Formula & Space group & System & Functional & Remark & Result & experiment \\
\hline
ordered Sn0.125Ge0.75Si0.125 & #156 & - & HSE06 & - & theoretical band gap 0.00 eV & - \\
tetragonal barium titanium oxide & - & [100] axis strained uniaxially by +1% & rigid-ion Morse (force field) & doubtful; without LO-TO splitting & top optical phonon 644 cm⁻¹ & unstrained BaTiO3 (P4mm): highest zone-centre phonon = 519 cm⁻¹ (polycrystal, Raman) \\
AlIn3N4 & P-43m & - & LDA & - & theoretical band gap 0.56 eV & - \\
ScInGaN3 & #156 & - & LDA & - & theoretical smallest direct gap 1.768 eV & - \\